Simulation summary

PBEsol run on cubic perovskite rubidium lead bromide, at the lattice parameters of CsPbBr3 finished: mean nearest-neighbour distance = 3.185 Å, avg. NN distance at the Rb site (12 neighbors) = 4.160 Å
PBEsol run on Ge2BiTaO6 in Amm2 (remark: doubtful) finished: directionally averaged hole effective mass (harmonic mean) = 2.099 m0
optB88-vdW run on Mn2Fe2Co in Cm, +3.6% biaxial strain in the (001) plane (remark: doubtful) finished: DOS near E_F (about ±0.2 eV) = 1.528 states/eV per atom, spin polarization P close to the Fermi level = -9.02 %, maximum site-projected spin moment = 1.406 μ_B
MACE-MPA-0 (machine-learned potential) run on BaO6SrZr2 in No. 38, starting from the monoclinic Cm structure finished: structural energy difference relative to the Amm2 form = 0.00 meV per atom
PBEsol run on Fe2O6PbTi in No. 146, ε_biax = +1% in the (0001) plane finished: a = 5.321 Å, c-axis lattice parameter = 13.91 Å, theoretical density = 6.758 g cm⁻³, mean nearest-neighbour distance = 1.996 Å, minimum first-shell distance around Fe = 1.929 Å, longest Fe–neighbour distance in the first coordination sphere = 2.149 Å
vdW-DF-cx run on Ga4TeSe3 in P3m1, +2.4% uniaxial strain along [11-20] finished: strain energy E_s = 3.656 meV per atom, uniaxial normal stress (compression negative) = 1.625 GPa
LDA run on C6PbSi5 in No. 156, ε_biax = -1.2% in the (0001) plane finished: average volume per atom = 11 Å^3/atom
GFN1-xTB (tight binding) run on SiSn in No. 51, biaxially strained by -2.4% in the (001) plane, cell otherwise fixed finished: strain energy E_s = 16.21 meV per atom, mean in-plane stress (negative in compression) = -4.236 GPa
PBE run on CdCo6Ge6 in No. 191 (remark: without LO-TO splitting) finished: highest optical phonon frequency at Γ = 342 cm-1
GW (G0W0@LDA) run on Ga2AlN3 in P3m1 finished: theoretical lowest direct bandgap = 3.681 eV [expt.: Ga2AlN3 (alloy, P63mc): band gap = 4.09 eV (film, photoluminescence peak)]
PBEsol run on CuAgTa2O6 in R32 finished: theoretical E_g = 0.8 eV
PBE+rVV10L run on Hf3S6Se2Ta, atomically thin sheet, strained +3% along both in-plane axes finished: DOS near E_F (about ±0.2 eV) = 0.344 states/eV per atom